Computed values

SnHf2SiO8 (Imm2)
functional: PBEsol
volume: 11.2 Å³/atom

α-Ga2O3 (R-3c), at a pressure of 6 GPa
functional: GFN1-xTB (tight binding)
volume: 10.0 Å³/atom
experimental value: Ga2O3 (C2/m) at ambient pressure: volume 10.44 Å³/atom (273 K, diffraction)

BaSrZr2O6 (Fm-3m), at a pressure of 7.5 GPa
functional: MACE-MPA-0 (machine-learned potential)
volume: 14.4 Å³/atom

YSc2Al2N5 (R3m), R3m-type order, 20% pairs of dissimilar atoms
functional: PET-OMAD-S (machine-learned potential)
volume: 10.6 Å³/atom

LaScO3 (P3m1), at a pressure of 4 GPa
functional: MACE-MPA-0 (machine-learned potential)
volume: 13.8 Å³/atom
experimental value: LaScO3 (Pnma) at ambient pressure: volume 13.31 Å³/atom (diffraction)

K5SnAs3 (P21/c)
functional: PET-OMat-S (machine-learned potential)
volume: 33.8 Å³/atom
experimental value: volume 32.29 Å³/atom (293 K, diffraction)

SrY2CoO5 (Immm), spins alternating (001) planes
functional: PBEsol
volume: 12.8 Å³/atom

ordered CdS0.375Te0.625 (P3m1), +1% uniaxial deformation along [0001]
functional: Stillinger-Weber (force field)
volume: 30.5 Å³/atom

FeCoNi (P2/m)
functional: PBE
volume: 11.2 Å³/atom

PdAu3Sn (P3m1), (0001)-plane biaxial strain: -1.5%
functional: r²SCAN
volume: 19.5 Å³/atom

Zn4InAlO7 (P63/mmc)
functional: r²SCAN
volume: 11.5 Å³/atom

FeCoAu (Pmm2)
functional: PBEsol
volume: 13.1 Å³/atom